1. chalcopyrite CdSnAs2 in I-42d: vdW-DF2 elastic constant C33 52.2 GPa, elastic constant C44 25.4 GPa, elastic constant C66 24.4 GPa
2. yttrium nickel borocarbide in I4/mmm: LAK elastic constant C33 277 GPa, elastic constant C44 67.6 GPa, elastic constant C66 145 GPa [measured: C33 261 GPa (300 K, ultrasound), C44 64.3 GPa (77 K, ultrasonic phase method), C66 142 GPa (single crystal, 300 K, resonant ultrasound spectroscopy)]
3. rock-salt YbSe in Fm-3m: GGA-PBE elastic constant C33 131 GPa, elastic constant C44 28.6 GPa, elastic constant C66 28.6 GPa
4. rock-salt TiC in Fm-3m: GGA-PBEsol elastic constant C33 559 GPa, elastic constant C44 174 GPa, elastic constant C66 174 GPa [measured: C44 178 GPa (single crystal, 298 K)]